Computed values

According to vdW-DF-cx, NbSe2 (P63/mmc) has an average volume per atom of 20.9 A^3/atom. Experimentally, it has a volume of 21.44 Å³/atom (diffraction).